r²SCAN run on hexagonal La₂O₃, +1.2% shear strain between [0001] and [11-20] finished: calculated band gap = 4.2 eV [expt.: unstrained La2O3 (P-3m1): band gap 5.7 eV]
MS-PBEl run on Zn₃Ga₃Te₂SeI₃ (P31m, trigonal), on the lattice of Hg3Ga3Te2SeI3 finished: calculated band gap = 1.3 eV
HSE run on BaSr2O3 (Immm) finished: calculated band gap = 3.9 eV
r2SCANh run on wurtzite MgSe (P63mc) finished: calculated band gap = 3.9 eV [expt.: MgSe (zincblende, F-43m): band gap 4.0 eV]
DFT-LDA run on CrB-type NbB (Cmcm) finished: calculated band gap = 0.0 eV [expt.: band gap 0 eV (B_f, a metal, no gap)]
HSE run on Ag₂Te (P6₃/mmc, hexagonal) finished: calculated band gap = 0.0 eV [expt.: Ag2Te (P21/c): band gap 0.01 eV]
HSE run on RbKMgO₂ (I4mm, tetragonal) finished: calculated band gap = 2.1 eV
DFT-LDA run on Zr₂CuGe (P4/mmm, tetragonal), on the lattice of Ti2CuGe finished: calculated band gap = 0.0 eV
HSE run on ordered Al₀.₄Sc₀.₆N (C2/m, monoclinic) finished: calculated band gap = 1.6 eV
HSE run on C54 TiSi2 (Fddd), +2% biaxial strain in the (010) plane finished: calculated band gap = 0.0 eV [expt.: unstrained TiSi2 (Fddd): band gap 0 eV (a metal, no gap)]
evGW0@r2SCAN run on Nb₂S₅ (P2₁/m, monoclinic) finished: calculated band gap = 1.3 eV
M06-SX run on Mg₂AgInSe₄ (I4̄2m, tetragonal) finished: calculated band gap = 2.4 eV
SCAN run on SnCdSeTe (P6₃mc, hexagonal) finished: calculated band gap = 0.5 eV
HSE run on Pb3O4 (Pbam), +3% uniaxial strain along [010] finished: calculated band gap = 1.9 eV [expt.: Pb3O4 (P42/mbc): band gap 2.1 eV (n-type)]
r2SCAN+D3(BJ) run on As₂S₃ (C2/m, monoclinic), on the lattice of As2Se3 finished: calculated band gap = 0.6 eV [expt.: unstrained As2S3 (amorphous, glass): band gap 2.5 eV]
AM05 run on AgSb₃O₆ (P2/m, monoclinic), on the lattice of AgBi3O6 finished: calculated band gap = 0.0 eV